Zn2SO in P-4m2; DFT (PBE) (remark: doubtful: the cell and its end members may not have kept one structure); excess enthalpy over a mechanical mixture of F$\bar{4}$3m ZnS and F$\bar{4}$3m ZnO 95.53 meV atom⁻¹
rutile magnesium difluoride; HSE06 hybrid DFT; calculated E$_{g}$ (direct) 9.402 eV [experiment: band gap 12.4 eV (reflectance)]
cubic Na3SbSe4 in I-43m, +1.5% biaxial strain in the (001) plane, other dimensions held; HSE06@PBE; calculated E$_{g}$ (direct) 2.031 eV
delafossite silver indium oxide; DFT (PBEsol) (remark: without LO-TO splitting); highest-frequency Γ mode without LO–TO splitting 601 cm^-1 [experiment: highest zone-centre phonon 614 cm⁻¹ (3-layer polytype, powder, Raman)]
zinc-blende ZnO, (001) in-plane biaxial strain of +2%, no out-of-plane cell relaxation; DFT (PBEsol); electron effective mass 0.11 m_e [experiment: unstrained ZnO (phase not stated): electron mass 0.27 m_e (4 K)]
scheelite-type calcium molybdenum oxide in I4$_{1}$/a, No. 88; DFT (PBEsol); G$_{VRH}$ 36.53 GPa; Hill-averaged Young's modulus 95.44 GPa; elastic stiffness constant C$_{11}$ 144.5 GPa; elastic stiffness constant C$_{12}$ 65.41 GPa; elastic stiffness constant C$_{13}$ 49.21 GPa; elastic stiffness constant C$_{33}$ 126.8 GPa [experiment: shear modulus 40 GPa, Young's modulus 103 GPa, C11 144.7 GPa (single crystal), C12 64.8 GPa (single crystal, 293 K), C13 44.8 GPa (single crystal, 293 K), C33 126 GPa (single crystal, 293 K)]
CuAu-ordered Ga$_{2}$PAs in P$\bar{4}$m2, No. 115, (001) in-plane biaxial strain of -3%; PET-OMAD-S (machine-learned potential); total energy per atom referenced to zero strain 14.13 meV atom⁻¹; mean biaxial stress (tension positive) -3.701 GPa
indium metal in I4/mmm, No. 139, shear strain of +3% between the [001] and [100] directions; DFT (PBEsol) (remark: doubtful); resistivity ρ at 300 K 7.7 micro-ohm cm [experiment: unstrained In (face-centered tetragonal, I4/mmm): resistivity 8.8 μΩ cm (295 K)]
K2Te in Fm-3m; PET-OMat-S+D3(BJ) (machine-learned potential); volume 44.1 Å^3/atom [experiment: volume 46.50 Å³/atom (diffraction)]
TaZn2 in Fd-3m; DFT (PBEsol); volume 14.3 Å^3/atom
YSeH in P-6m2, +1.6% uniaxial strain along [11-20]; DFT (PBEsol); G$_{VRH}$ 68.63 GPa; Hill-averaged Young's modulus 163.1 GPa; total energy per atom referenced to zero strain 1.949 meV atom⁻¹; uniaxial stress σ (positive in tension) 2.525 GPa; Poisson's ratio (Hill) 0.188
LaAuGe in P63mc, -0.75% biaxial strain in the (0001) plane; r2SCAN meta-GGA (remark: doubtful); N(E) within ~0.2 eV of E$_{F}$ 0.241 states/eV per atom
KLi$_{3}$F$_{4}$ in Pm$\bar{3}$m, No. 221; DFT (PBEsol) (remark: doubtful: the cell and its end members may not have kept one structure); excess enthalpy over a mechanical mixture of Fm$\bar{3}$m LiF and Fm$\bar{3}$m KF 298.7 meV atom⁻¹
B1 scandium monosulphide; r2SCAN meta-GGA; volume 17.7 Å^3/atom [experiment: volume 17.23 Å³/atom (diffraction)]
B$_{3}$PAsSb in Imm2, No. 44; DFT (PBEsol); calculated bandgap energy 0.43 eV
potassium dichloroargentate(I) in P4/mmm, No. 123; DFT (PBEsol); theoretical density 3.691 g/cm3; average nearest-neighbor distance 2.892 Å; mean bond length at the Ag site for 6-fold coordination 2.904 Å; mean bond length at the K site for 6-fold coordination 2.904 Å
AlB2-type yttrium diboride, (10$\bar{1}$0) in-plane biaxial strain of -0.75%; DFT (PBEsol); N(E) within ~0.2 eV of E$_{F}$ 0.327 states/eV per atom; average electron speed at the Fermi level 5.992 10⁵ m/s; polarization-averaged intraband plasma energy 5.274 eV; product of resistivity and electron mean free path, averaged over directions 11.19 10⁻¹⁶ Ω m²; total energy per atom referenced to zero strain 1.774 meV atom⁻¹; mean biaxial stress (tension positive) -3.311 GPa
MgHgS$_{2}$ in P$\bar{4}$m2, No. 115; r2SCAN meta-GGA; electron effective mass 0.18 m_e
alpha-caesium chloride, at 1.5 GPa; GW (G₀W₀@PBE); calculated bandgap energy 7.73 eV [experiment: CsCl (Pm-3m) at ambient pressure: band gap 8.3 eV]
molybdenum in Im$\bar{3}$m, No. 229; DFT (PBE); volume 15.8 Å^3/atom [experiment: volume 15.58 Å³/atom (diffraction)]
zinc-blende cadmium monosulfide, at 8 GPa; DFT (PBE); hole conductivity effective mass (directional harmonic mean) 0.307 m_e [experiment: CdS (P63mc) at ambient pressure: hole mass 0.8 m_e (300 K)]
PdRh in P4/mmm, No. 123; DFT (PBE); N(E) within ~0.4 eV of E$_{F}$ 1.769 states/eV per atom; mixing enthalpy (reference states: Pd and Rh, both in space group Fm$\bar{3}$m) 108.4 meV atom⁻¹
B$_{2}$NP in P$\bar{4}$m2, No. 115; optB88-vdW; volume 8.9 Å^3/atom
Nb$_{6}$SnPb in Pm$\bar{3}$, No. 200; DFT (PBEsol); highest Γ-point phonon frequency of the simulation cell 202.2 cm^-1